{"formula": "(010) Ta2O5 surface", "sg": "#59", "case": "19.5-Å-thick slab", "xc": "AM05", "remark": "doubtful: it includes the strain energy of another functional's geometry", "surface energy [J/m²]": 0.71}
{"formula": "(010) Ge5Si surface", "sg": "#44", "case": "H-terminated 6.1 Å slab", "xc": "WC", "theoretical band gap [eV]": 1.30}
{"formula": "B2 GaCo", "sg": "Pm-3m", "case": "(110) surface, 16.3 Å film", "xc": "WC", "work function [eV]": 4.93}
{"formula": "(110) L10 NiFe surface", "sg": "#123", "case": "7.1-Å-thick slab", "xc": "PBEsol", "net moment [μB per atom]": 1.73}
{"formula": "(110) Lu2Si2O7 surface", "sg": "#12", "case": "15.9-Å-thick slab", "xc": "HSE06@PBE", "electron affinity [eV]": 2.14}
{"formula": "MnGa4", "sg": "Im-3m", "xc": "PBEsol", "lattice constant a [Å]": 5.536, "observed": "a = 5.596 Å (cubic PtHg4 type, 300 K, powder X-ray diffraction)"}
{"formula": "MgAl2", "sg": "#164", "xc": "PBE+D3(BJ)", "theoretical band gap [eV]": 0.00}
{"formula": "YInSc4N6", "sg": "#65", "case": "neutral nitrogen vacancy (VN) (site 2 of 4), pure-element reservoirs, 24-atom supercell", "xc": "PBEsol", "remark": "doubtful: it includes the strain energy of another functional's geometry", "defect formation energy [eV]": 1.96}
{"formula": "(010) Sc3CoC4 surface", "sg": "#71", "case": "6.4-Å-thick slab", "xc": "PBE", "density of states within about 0.2 eV of the Fermi level [states/eV per atom]": 0.665}
{"formula": "CSi5", "sg": "#187", "case": "neutral silicon-on-carbon antisite (SiC), periodic cell with 36 atoms", "xc": "GFN1-xTB (tight binding)", "density of states within about 0.4 eV of the Fermi level [states/eV per atom]": 0.134}
{"formula": "LiZnP", "case": "(110)-oriented film, t ≈ 14 Å, outermost Li atoms replaced with In", "xc": "HSE06@PBE", "ionization potential [eV]": 4.24}
{"formula": "Rb4FeSbCl12", "sg": "#123", "xc": "PBE", "lattice constant a [Å]": 7.262, "lattice constant c [Å]": 10.62}
{"formula": "epsilon-InSe", "case": "two-dimensional crystal, 3L", "xc": "r²SCAN+rVV10", "theoretical band gap [eV]": 1.15, "observed": "InSe (P-6m2): optical gap 1.9 eV (film, 2 layers, 300 K, photoluminescence)"}
{"formula": "SiO2", "sg": "C2", "case": "N substituting for O (site 5 of 5), 6.25% N", "xc": "HSE06@PBE", "theoretical widest gap near the Fermi level [eV]": 3.842, "theoretical gap between filled and empty levels [eV]": 2.652, "net spin moment of the cell [μB]": 1, "largest spin moment on one atom [μB]": 0.283, "observed": "undoped SiO2 (phase not stated): band gap 9.0 eV (300 K)"}
{"formula": "HfZr3O8", "sg": "#121", "case": "neutral oxygen vacancy (VO) (next to 1 Hf and 1 Zr), periodic cell with 24 atoms", "xc": "WC", "theoretical widest gap near the Fermi level [eV]": 2.443, "theoretical gap between filled and empty levels [eV]": 0.863}
{"formula": "(11-20) C3Si surface", "sg": "#160", "case": "4.3-Å-thick slab", "xc": "PBE", "electron affinity [eV]": 4.17}
{"formula": "AlH3", "sg": "Fd-3m", "xc": "r2SCAN", "volume [Å³ per atom]": 11.3, "observed": "AlH3 (Pnnm): volume 9.52 Å³/atom (293 K, diffraction)"}
{"formula": "SrCoO2", "sg": "P3121", "xc": "PBE", "remark": "doubtful: it includes the strain energy of another functional's geometry", "energy of formation [eV per atom]": -1.76}
{"formula": "(110) CsCl-type HfOs surface", "case": "11.4-Å-thick slab", "xc": "PBEsol", "density of states within about 0.2 eV of the Fermi level [states/eV per atom]": 0.614}
{"formula": "Cd4SeS2Te", "sg": "#6", "xc": "PBE", "density [g/cm³]": 5.104, "mean distance to the nearest neighbour [Å]": 2.621, "lattice constant a [Å]": 6.140, "lattice constant b [Å]": 4.363, "lattice constant c [Å]": 8.750, "β of the conventional cell [°]": 90.04}
{"formula": "2H-PbI2", "case": "two-dimensional crystal, 1-layer", "xc": "r²SCAN+rVV10", "electron affinity [eV]": 3.64}
{"formula": "Zn3Cd5S4Se2Te2", "sg": "#8", "xc": "LDA", "remark": "doubtful: the gap is so narrow that the bands may be crossed or inverted", "theoretical band gap [eV]": 0.06}
{"formula": "NiAgCu2", "sg": "#11", "case": "lithium at the copper position (LiCu) (next to 9 Cu and 3 Ni), x_Li = 25%", "xc": "PBEsol", "density of states within about 0.4 eV of the Fermi level [states/eV per atom]": 0.573}
{"formula": "AlCu", "case": "(11-20) film, about 8 Å thick, with Co for the outermost Al", "xc": "PBEsol", "remark": "doubtful", "density of states within about 0.2 eV of the Fermi level [states/eV per atom]": 0.610}
{"formula": "MnHfO3", "sg": "#161", "case": "neutral copper in an interstitial position (Cu_i), periodic cell with 40 atoms", "xc": "PBE", "theoretical widest gap near the Fermi level [eV]": 0.630, "theoretical gap between filled and empty levels [eV]": 0.630}
{"formula": "Cd4SSe2Te", "sg": "#156", "case": "neutral cadmium vacancy (VCd) (next to 3 Se and 1 Te), periodic cell with 32 atoms", "xc": "PBE", "mean outward shift of the defect site's first shell of neighbours [Å]": -0.190, "largest shift of a host atom [Å]": 0.281}
{"formula": "(110) ScZrCu2 surface", "sg": "#123", "case": "6.8-Å-thick slab", "xc": "r2SCAN", "remark": "doubtful: it includes the strain energy of another functional's geometry", "surface energy [J/m²]": 1.53}
{"formula": "(100) TiCu surface", "sg": "#62", "case": "5.2-Å-thick slab", "xc": "PBE", "mean distance to the nearest neighbour [Å]": 2.573, "distance between the film's outermost nuclei [Å]": 3.853, "shortest distance between two atoms [Å]": 2.566}
{"formula": "K2SnGeSb2", "sg": "#156", "case": "indium at the tin position (InSn) (site 1 of 2), 1 in every 8 substituted", "xc": "MACE-MPA-0+D3(BJ) (machine-learned potential)", "substitution energy [eV]": 0.45}
{"formula": "(11-20) Zn2AsBr surface", "sg": "#160", "case": "8.1-Å-thick slab", "xc": "SevenNet-0 (machine-learned potential)", "surface energy [J/m²]": 0.13}
{"formula": "In2PSb", "sg": "R3m", "case": "neutral Sb vacancy, 28-atom cell, from the pure elements", "xc": "PBEsol", "defect formation energy [eV]": 1.39}
{"formula": "CrB-type HfNi", "xc": "PBEsol", "density of states within about 0.2 eV of the Fermi level [states/eV per atom]": 0.644, "mean Fermi velocity [10⁵ m/s]": 3.371}